wakefieldite (YVO4): theory against experiment

C13. Calculations give 88.7 GPa with r²SCAN, 87.23 GPa with PBEsol, 83.84 GPa with PET-OMAD-S (machine-learned potential), 83.33 GPa with PET-OMat-S+D3(BJ) (machine-learned potential), 90.53 GPa with MACE-MPA-0 (machine-learned potential) and 87.9 GPa with HSE06. Measurements give 81.2 GPa.

Lattice constant a. Calculations give 7.176 Å with B3LYP, 7.255 Å with vdW-DF2, 7.168 Å with LAK, 7.136 Å with PBE+D3, 7.137 Å with revPBE+D3, 7.109 Å with r2SCAN+D4, 7.27 Å with RPBE, 7.036 Å with LDA, 7.191 Å with PBE, 7.13 Å with r²SCAN, 7.108 Å with PBEsol, 7.122 Å with HSE06, 7.122 Å with PBE0 and 7.111 Å with r2SCANh. Experiment gives 7.12 Å (zircon), 7.119 Å (single crystal, 300 K), 7.118 Å (zircon, 293 K, diffraction) and 7.123 Å (zircon type).

Highest zone-center phonon (calculated without LO-TO splitting). Calculations give 894 cm⁻¹ with vdW-DF-cx, 874 cm⁻¹ with rVV10, 923 cm⁻¹ with SCAN, 900 cm⁻¹ with PBEsol, harmonic, on the crystal relaxed again in that, 858 cm⁻¹ with BLYP, 940 cm⁻¹ with PBE0, 892 cm⁻¹ with revPBE+D3, 921 cm⁻¹ with LDA, 955 cm⁻¹ with HSE06+D3, 899.7 cm⁻¹ with PBEsol, 938 cm⁻¹ with HSE06, 914 cm⁻¹ with r²SCAN, 877 cm⁻¹ with PBE and 889 cm⁻¹ with PET-OMAD, harmonic, on a structure that the potential relaxed and DFT didn't. Measurements give 891.1 cm⁻¹ (Raman), 890 cm⁻¹ (spontaneous Raman) and 891 cm⁻¹ (powder, FT-Raman).

C11. Calculations give 220.7 GPa with MACE-MPA-0 (machine-learned potential), 254.5 GPa with r²SCAN, 248.1 GPa with PBEsol, 235.3 GPa with PET-OMat-S+D3(BJ) (machine-learned potential), 245.2 GPa with HSE06 and 238.7 GPa with PET-OMAD-S (machine-learned potential). Experiment gives 244.5 GPa (zircon, 300 K, ultrasonic).

Band gap. Calculations give 4.49 eV with HSE06, 3.92 eV with TPSSh, 5.48 eV with SCAN0, 2.90 eV with PBE, 2.88 eV with PBEsol, 2.98 eV with TM, 4.21 eV with PBEsol-1/2, on the r2SCAN structure, 3.37 eV with r2SCAN+U, 2.84 eV with BLYP, 5.11 eV with GW (G0W0 from r2SCAN), 3.83 eV with mBJ, 2.98 eV with OFR2, 3.33 eV with r²SCAN and 6.18 eV with evGW@r2SCAN. Measurements give 3.5 eV.

Lattice thermal conductivity at 300 K. Calculations give 9.105 W/(m K) with PET-MAD-S 1.6 (machine-learned potential), 8.91 W/(m K) with Boltzmann equation in the hybrid HSE06, 8.93 W/(m K) with Boltzmann equation in the hybrid HSE06, by the Boltzmann equation in HSE06, 9.32 W/(m K) with Boltzmann equation in r2SCAN+U, 9.14 W/(m K) with Boltzmann equation in r2SCAN+rVV10, 8.163 W/(m K) with PET-OMAD-S (machine-learned potential), 9.2 W/(m K) with Boltzmann equation in PET-MAD, on a structure that the potential relaxed and DFT didn't, by the Boltzmann equation in a learned potential, 7.013 W/(m K) with PET-OMat-S (machine-learned potential), 8.137 W/(m K) with PET-OMAD-S+D3(BJ) (machine-learned potential), 9.2 W/(m K) with Boltzmann equation in r2SCAN, 9.102 W/(m K) with PET-MAD-S 1.6+D3(BJ) (machine-learned potential), 8.578 W/(m K) with PBEsol and 9.33 W/(m K) with r²SCAN. In the lab it is 8.9 W/(m K) (thermal conductivity, in the basal plane, 295 K, quasi-one-dimensional flash method) and 9.5 W/(m K) (thermal conductivity, single crystal, along c, undoped, approximate literature average).

Static dielectric constant. Calculations give 11 with r2SCAN+D3, 10.97 with r2SCAN+D3(BJ), 10.9 with r2SCAN+rVV10, 11 with r2SCAN+D4, 10.6 with r2SCAN0, 11.5 with HSE06, 12.5 with PBE, 10.8 with HSEsol, 11.4 with PBE0, 11.54 with PBEsol, 11.17 with r²SCAN, 10.9 with HSE06+D3, 11.02 with r2SCAN+D3(BJ)-ATM and 10.9 with LDA. In the lab it is 9.9 (polycrystal, microwave dielectric measurement) and 11.03 (polycrystal, microwave TE01δ resonator).

C44. Calculations give 41.96 GPa with PET-OMat-S+D3(BJ) (machine-learned potential), 41.51 GPa with MACE-MPA-0 (machine-learned potential), 50.1 GPa with HSE06, 45.87 GPa with PBEsol, 43.21 GPa with PET-OMAD-S (machine-learned potential) and 49.98 GPa with r²SCAN. Experiment gives 48.3 GPa and 48.2 GPa (zircon, 300 K, ultrasonic).

Volume. Calculations give 13.15 Å³/atom with PBEsol, 13.13 Å³/atom with PET-OMAD-S (machine-learned potential), 13.24 Å³/atom with HSE06, 13.23 Å³/atom with vdW-DF-cx, 12.74 Å³/atom with LDA, 13.96 Å³/atom with BLYP, 13.16 Å³/atom with OFR2, 13.22 Å³/atom with SCAN, 13.08 Å³/atom with SOGGA, 13.58 Å³/atom with LAK, 13.23 Å³/atom with PBE0, 13.21 Å³/atom with r2SCANh, 13.6 Å³/atom with PBE and 13.37 Å³/atom with rev-vdW-DF2. Measurements give 13.28 Å³/atom (diffraction) and 13.28 Å³/atom (diffraction).

C33. Calculations give 319.1 GPa with r²SCAN, 306.4 GPa with PET-OMAD-S (machine-learned potential), 292.2 GPa with PET-OMat-S+D3(BJ) (machine-learned potential), 316.1 GPa with PBEsol, 299.2 GPa with MACE-MPA-0 (machine-learned potential) and 323.2 GPa with HSE06. Experiment gives 313.7 GPa (zircon, 300 K, ultrasonic).